LDA predicts that Ir2Ag3Cu11 in P3m1 has an electronic DOS in a window of about ±0.4 eV centered on the Fermi energy of 0.437 states/eV per atom.
WC gives Pb5S3Se2 in R-3m, #166 a cell volume per atom of 27.3 Å³/atom.
r²SCAN predicts that TiPtSi in Pnma, #62 (+1.2% biaxial strain parallel to (100)) has a cell volume per atom of 15.0 Å³/atom.
r²SCAN gives Ta2Te in P-3m1, #164 a calculated energy gap of 0.00 eV.
When unstrained NiO (rock salt, Fm-3m) is measured, the ordered moment is 2 μB (for Ni). LDA predicts that NiO in P4/nmm, #129 (constrained to the SnO lattice) has an electronic DOS in a window of about ±0.4 eV centered on the Fermi energy of 1.077 states/eV per atom, a spin polarisation near the Fermi level of -42.28 % and a largest atomic spin magnetic moment of 0.802 Bohr magnetons.
Measurements on Ni (Fm-3m) find a volume of 10.94 Å³/atom (diffraction). PBEsol predicts that Ni in Fm-3m, #225 has a cell volume per atom of 10.4 Å³/atom.
LDA predicts that CoNiO2 in P2/m, #10 has a largest atomic spin magnetic moment of 2.353 Bohr magnetons.
PBE gives Fe3In2 in R-3m an electronic DOS in a window of about ±0.2 eV centered on the Fermi energy of 0.949 states/eV per atom, a spin polarisation near the Fermi level of -50.46 % and a largest atomic spin magnetic moment of 2.207 Bohr magnetons.
SevenNet-0 (machine-learned potential) predicts that Ba4ZrSn3O12 in Im-3m, #229 has a cell volume per atom of 14.9 Å³/atom.
PBE predicts that InPb2TaO6 in P4/mmm, #123 (at a pressure of 12 GPa) has a lattice parameter a of 4.039 angstrom, a unit-cell parameter c of 8.161 angstrom, a ρ of 10.05 g/cm³, an average nearest-neighbour interatomic distance of 2.134 angstrom and an average In-site bond length (6 nearest neighbors) of 2.062 angstrom.
r2SCAN+rVV10 predicts that IrPt2Ni5Si8 in Pm, #6 (-2.4% biaxial strain parallel to (001)) has a cell volume per atom of 12.5 Å³/atom.
r2SCAN+rVV10 predicts that SnZnO2 in Cmc21, #36 has a direction-averaged hole mass m_h (harmonic mean) of 0.655 m0.
PET-OMat-S (machine-learned potential) predicts that TiPt2NiSi4 in Pm, #6 has a ΔH_f of -0.53 eV/atom.
HSE06@PBE gives SnSiO4 in P2, #3 (-2.4% biaxial strain parallel to (100)) a calculated direct gap E_g,dir of 3.975 eV.
PBE predicts that LaV5P3 in Cmcm, #63 has a ΔH_f of -0.82 eV/atom.
r²SCAN gives AgCuPdAl in F-43m, #216 a ΔH_f of -0.32 eV/atom.
PBEsol gives Sn3SiC4 in P-43m, #215 a lattice parameter a of 4.858 angstrom, a ρ of 6.262 g/cm³, an average nearest-neighbour interatomic distance of 2.018 angstrom, a shortest bond length from C to its first coordination sphere of 1.928 angstrom and a maximum first-shell C–neighbour separation r_max of 2.168 angstrom.
PBEsol+D3(BJ) gives Mg3ZnSe4 in Pm-3m, #221 a bulk modulus of 74 GPa.
MACE-MPA-0 (machine-learned potential) gives GeSi2 in C2/m (+2.4% uniaxial strain along [100]) (remark: without LO-TO splitting) an ω_max(Γ) of 402 1/cm.
LDA (VWN) predicts that MoSTe in R3m has a calculated direct gap E_g,dir of 1.235 eV.
SevenNet-0 (machine-learned potential) gives MgHg2S2Se in P3m1 an isotropic shear modulus μ (Hill approximation) of 12.70 GPa, a polycrystalline Young's modulus (Hill) of 34.84 GPa, an elastic modulus C11 of 64.11 GPa, an elastic modulus C12 of 40.43 GPa, an elastic modulus C13 of 30.50 GPa and an elastic modulus C33 of 74.18 GPa.
PBE gives ZrSiO4 in C2, #5 an average Zr-site bond length (4 nearest neighbors) of 1.963 angstrom.
revPBE predicts that SrAl2HfO6 in R32, #155 has a calculated direct gap E_g,dir of 3.748 eV.
SevenNet-l3i5 (machine-learned potential) gives CoNiSi4 in R-3m, #166 (+1% biaxial strain parallel to (10-10)) an elastic strain energy of 1.425 meV atom⁻¹ and a mean in-plane stress σ_∥ (positive = tensile) of 1.764 GPa.
PBE gives CdSnO3 in C2/m, #12 (-1% biaxial strain parallel to (001)) (remark: doubtful) a direction-averaged hole mass m_h (harmonic mean) of 2.093 m0.
Experimentally, unstrained FeF2 (P42/mnm) has an ordered moment of 4 μB (for Fe, 23 K). PBEsol predicts that rutile-type FeF2 (constrained to the MnF2 lattice) has an electronic DOS in a window of about ±0.2 eV centered on the Fermi energy of 1.404 states/eV per atom, a spin polarisation near the Fermi level of -100 % and a largest atomic spin magnetic moment of 3.431 Bohr magnetons.
GFN1-xTB (tight binding) gives Ti5Nb2C3N4 in R3m (at 16 GPa) (remark: doubtful: the cell isn't fully relaxed) a cell volume per atom of 8.3 Å³/atom.
r²SCAN predicts that TiNbRu4IrAl3 in Amm2, #38 (-1.5% biaxial strain parallel to (100)) has an elastic strain energy of 8.936 meV atom⁻¹ and a mean in-plane stress σ_∥ (positive = tensile) of -6.407 GPa.
GFN1-xTB (tight binding) predicts that GeSn4 in R-3m, #166 (uniaxial strain ε = -1.2% along [010]) has a cell volume per atom of 31.7 Å³/atom.
r²SCAN predicts that InGa3As4 in P3m1, #156 has a direction-averaged hole mass m_h (harmonic mean) of 0.097 m0.
PBE gives HfTiNb2N4 in P2/m (-1.5% biaxial strain in the (001) plane) an electronic DOS in a window of about ±0.2 eV centered on the Fermi energy of 0.415 states/eV per atom, an elastic strain energy of 7.256 meV atom⁻¹ and a mean in-plane stress σ_∥ (positive = tensile) of -7.178 GPa.
PET-MAD-S 1.6 (machine-learned potential) predicts that HfZrTi2O8 in C222 has a cell volume per atom of 12.8 Å³/atom.